Calculated properties

Task: estimate the MPB, on r²SCAN with the gap of HSE06 result for boron sulfide (B2S3) [Cmc2_1] (remark: the shortest wavelength that was tried).
Answer: shortest wavelength with anomalous dispersion in a waveguide 1031 nm

Q: What does r2SCAN give for RbSb2O4(PO4) [C2/c]?
A: The volume per atom is 14.0 Å³/atom.

Task: estimate the r2SCAN result for LiIr2SnGe2 [P6_3/mmc].
Answer: mass per unit volume 11.47 g/cm3, energy relative to competing phases 34 meV atom⁻¹, E_coh 4.84 eV/atom and density of states at the Fermi level 0.28 per eV per atom

Q: What does HSE06 give for Mg2GaSbN4 [Pmn21]?
A: The theoretical minimum direct band gap is 2.64 eV and the theoretical band-gap energy (incl. SOC) is 2.64 eV.

Q: What does r²SCAN+U give for Lu3BiTi4O14 [R-3m]?
A: The magnetic moment is 0.00 μB per atom.

Q: What does r2SCAN give for GdAlSiO [R-3m]?
A: The shear modulus G is 63 GPa and the E-modulus is 155 GPa.

Q: What does PBEsol give for ScPt4Sn5 [P-6m2]?
A: The wavenumber of the lowest optical phonon at the Γ point is 37 cm-1, the highest Γ-point phonon frequency without LO–TO splitting is 178 cm-1 and the frequency of Sc vibrating in phase with its periodic images is 164 cm-1.

Q: What does PBEsol give for Hf2ZrTcO [P4/mmm]?
A: The formation energy per atom is -1.34 eV/atom.

Q: What does r²SCAN+D4 give for Tm(OH)2Cl [Pnma]?
A: The formation energy per atom is -2.38 eV/atom.

Task: estimate the r2SCAN result for the Li7AlGe2P6(001) surface [P1].
Answer: surface energy per unit area 0.51 J m-2

Q: What does r²SCAN+rVV10 give for PtGeSe [Pca2_1]?
A: The volume per atom is 18.4 Å³/atom.
Measurements on it find a volume of 18.24 Å³/atom (diffraction).

Task: estimate the Meep, on r²SCAN+rVV10 with the gap of G0W0 from r²SCAN result for CsRbMgCd2Te4 [Ima2] (gap: G0W0, wavelength: 248, period: 100, width: 30, height: 150).
Answer: polarization extinction ratio (PER) of the wire grid at 248 nm 34.0 dB and wire-grid transmission for the passed polarisation at 248 nm 41 %

Task: estimate the HSE06 result for MgCdTe2 [P-4m2].
Answer: theoretical energy band gap 2.37 eV

Task: estimate the r2SCAN result for the (40-41) surface of TlBa6Zr6SbO21 [R-3].
Answer: surface energy per unit area 1.33 J m-2

Q: What does r²SCAN+rVV10 give for KNaRuOsO6 [R-3]?
A: The shear modulus G is 47 GPa and the E-modulus is 124 GPa.

Task: estimate the Boltzmann equation in the hybrid HSE06 result for Ba6Gd2Te3O18 [R-3m] (temperature: 300).
Answer: average frequency-normalised phonon broadening at room temperature at the HSE06 level 4.5 % and relative coherence contribution to the lattice thermal conductivity at room temperature (BTE, HSE06) 38.82 %

Task: estimate the r2SCAN result for Mn4Fe8GeSi3 [R-3m].
Answer: mass per unit volume 7.79 g/cm3, energy relative to competing phases 111 meV atom⁻¹, E_coh 4.38 eV/atom and density of states at the Fermi level 0.54 per eV per atom

Task: estimate the the Bethe-Salpeter equation for an X-ray absorption spectrum (on r²SCAN's bands) result for K5(O2)Br3 [P4/mbm] (element: O).
Answer: O K-edge XANES first-peak cross section (BSE) 5.43 Mb

Q: What does r2SCAN give for Gd2W3O12 [Ia-3d]?
A: The bulk elastic modulus is 30 GPa.

Q: What does r2SCAN give for Mg2InSbN4 [I-42m] (temperature: 300)?
A: The largest eigenvalue of κ_lat (r2SCAN, phonon BTE, T = 300 K) is 66.44 W/m·K, the mean κ_lat at room temperature with no phonon–isotope scattering (r2SCAN phonon BTE) is 62.12 W/m·K, the τ_4ph⁻¹/τ_tot⁻¹ for heat-carrying modes (r2SCAN-BTE, T = 300 K) is 3.9 %, the Λ50 at room temperature (phonon BTE, r2SCAN) is 257.9 nm, the κL along a at room temperature (BTE, r2SCAN) is 66.44 W/m·K and the phonon thermal conductivity along b at room temperature from r²SCAN Boltzmann transport calculations is 66.44 W/m·K.

Q: What does r²SCAN+rVV10 give for Ga2Ge2S7 [Imm2]?
A: The bulk elastic modulus is 37 GPa.

Q: What does r2SCAN give for RaSn [Cmcm]?
A: The shear modulus G is 16 GPa and the E-modulus is 39 GPa.

Task: estimate the HSE06 result for CdGa2GeN4 [Pmn2_1].
Answer: theoretical energy band gap 2.67 eV

Q: What does r2SCAN give for the Hf3TiNi4Ge4(110) surface [P-43m] (no spin)?
A: The surface energy per unit area is 2.51 J m-2.